First-principles data

## tetragonal lead titanate
PW91 results
remark: doubtful: it relaxed to a cell whose proportions differ from the given one's by over 8%
volume per atom: 14 Å3/atom
measured: volume 12.63 Å³/atom (diffraction)

## lead chloride [P42/mnm, tetragonal], on the lattice of CaCl2
DFT (LDA) results
directional harmonic mean hole mass ⟨1/m_h*⟩⁻¹: 0.895 mₑ

## InTlCs2Br6 [Fm-3m, cubic], at 1.5 GPa
DFT-PBE results
computed band gap: 1.4 eV

## Si3Sb4 [P63/m, hexagonal]
SevenNet-0 (machine-learned potential) results
enthalpy of formation: 0.4 eV per atom

## ZrAl2SrO6 [I-42m, tetragonal], on the lattice of BaAl2ZrO6
DFT-PBEsol results
directional harmonic mean hole mass ⟨1/m_h*⟩⁻¹: 1.012 mₑ

## YAlO3 [P3m1, trigonal]
DFT (LDA) results
directional harmonic mean hole mass ⟨1/m_h*⟩⁻¹: 1.300 mₑ

## TiSnSrBaO6 [Pmmm, orthorhombic], +1.5% uniaxial strain along [001]
GLLB-SC results
computed band gap: 4.8 eV

## rock-salt lithium hydride
DFT-PBEsol results
enthalpy of formation: -0.5 eV per atom
measured: formation enthalpy -21.6 kcal/mol (298 K, calorimetry)

## Al3GaP2As2 [R3m, rhombohedral]
DFT-PBEsol results
computed band gap: 1.2 eV

## SnCs2BrClI4 [I4mm, tetragonal], +1.5% biaxial strain in the (001) plane
PET-OMat-S+D3(BJ) (machine-learned potential) results
E_strain: 0.887 meV per atom
average in-plane stress (tensile positive): 0.231 GPa

## PbAg4SrO4 [C2, monoclinic], +3% biaxial strain in the (010) plane, other dimensions held
DFT-PBE results
E_strain: 11.51 meV per atom
average in-plane stress (tensile positive): 3.043 GPa

## AlInCu2O4 [P-3m1, trigonal]
DFT-HSE06 results
computed minimum direct band gap: 3.419 eV